Calculated properties

compound & space group & system & experiment & theory & volume [Å3/atom] \\
\hline
monoclinic C6Cl2N2S4 & P2_1/c, monoclinic & +1.2% biaxial strain parallel to (001) & unstrained C6Cl2N2S4 (P21/c): volume = 16.90 Å³/atom (293 K, diffraction) & rVV10 & 16.8 \\